Calculations on Hf3SnSe8 (space group P-3m1) with DFT-PBE yield a computed band gap of 0.32 eV.
With DFT-PBE, we obtain for TiZrGeSi₃ (space group C2, no. 5) (-2% isotropic strain within the (001) plane) a computed band gap of 0.00 eV.
With HSE06@PBE, we obtain for 2H-WS₂ (space group P6₃/mmc, no. 194) a computed band gap of 1.48 eV. When it is measured, the band gap is 1.4 eV (layered van der Waals crystal, 300 K, ionic liquid-gated ambipolar transistor transfer curves).
With GW (G₀W₀@PBE), we obtain for PtZrS₄ (space group P2/m, no. 10) (-2% isotropic strain within the (100) plane) a computed band gap of 1.13 eV.
With rSCAN, we obtain for hcp Zn (space group P63/mmc) a computed band gap of 0.00 eV. Experiment gives it a band gap of 0 eV (a metal, no gap).
Calculations on cubic perovskite CsHgF3 (space group Pm-3m) (+2.4% biaxial strain in the (001) plane) with GW (G₀W₀@LDA) yield a computed band gap of 2.48 eV.
Calculations on PbTiBa₂O₆ (space group Fm3̄m, no. 225) with DFT-r2SCAN yield a computed band gap of 1.97 eV.
With DFT-PBE, we obtain for HgCdAsI (space group R3m, no. 160) (+0.75% isotropic strain within the (112̄0) plane) a computed band gap of 0.00 eV.
Calculations on Zn₂CdSeTe₂ (space group P3m1, no. 156) with B3LYP yield a computed band gap of 1.42 eV.
With HSE06@PBE, we obtain for CdS (space group P63/mmc) a computed band gap of 1.41 eV. When CdS (hexagonal (wurtzite), P63mc) is measured, the band gap is 2.44 eV (powder, UV-Vis diffuse reflectance).
With DFT-PBEsol, we obtain for Co₂PdHfSi₄ (space group Pm, no. 6) (external pressure of 8 GPa) a computed band gap of 0.00 eV.
With DFT-PBE, we obtain for Ir₂Pt₂SiGe₃ (space group Pm, no. 6) a computed band gap of 0.00 eV.
Calculations on Sn₂InRbO₆ (space group I4̄2m, no. 121) (external pressure of 4 GPa) with TPSS (remark: doubtful: so small a gap may close between the k-points) yield a computed band gap of 0.07 eV.
With DFT-r2SCAN, we obtain for Ba3Ru2O7 (space group I4/mmm) (on the lattice of Sr3Ru2O7) a computed band gap of 0.00 eV.
Calculations on CoRh (space group P6̄m2, no. 187) ((0001) plane strained biaxially by +2%, remaining dimensions unchanged) with DFT-PBE yield a computed band gap of 0.00 eV.
With revTPSS, we obtain for GeSi₁₅ (space group Amm2, no. 38) (+1% isotropic strain within the (010) plane) a computed band gap of 0.50 eV.
With HSE06@PBE, we obtain for Zn4Se3Te (space group Cm) a computed band gap of 1.66 eV.
With revPBE, we obtain for InAgPCl (space group P3m1, no. 156) (+1.5% isotropic strain within the (101̄0) plane) a computed band gap of 0.76 eV.
Calculations on B4 MgSe with DFT-HSE06 yield a computed band gap of 3.65 eV. Experiment gives MgSe (zinc blende, F-43m) a band gap of 4.05 eV (300 K).
Calculations on PbCsI₃ (space group Pm3̄m, no. 221) (in the CsPbBr₃ lattice) with AM05 yield a computed band gap of 0.76 eV.
Calculations on SiGe (space group P6₃/mmc, no. 194) with TASK yield a computed band gap of 0.94 eV. Experiment gives Si0.5Ge0.5 (alloy, amorphous) an optical gap of 1.45 eV (film, hydrogenated a-Si,Ge:H, about 50 at.% Ge, glow discharge, Tauc plot).
Calculations on ZrTi3O8 (space group C2/m) (at 6 GPa) with DFT-PBE yield a computed band gap of 2.07 eV.
Calculations on TeSe2 (space group P43212) with HSE03 (remark: doubtful: the step to a band edge, which was taken from another method's bands, may not hold here) yield a computed band gap of 0.89 eV.
Calculations on La2Y2Al2O9 (space group P3m1) with HSEsol yield a computed band gap of 3.13 eV.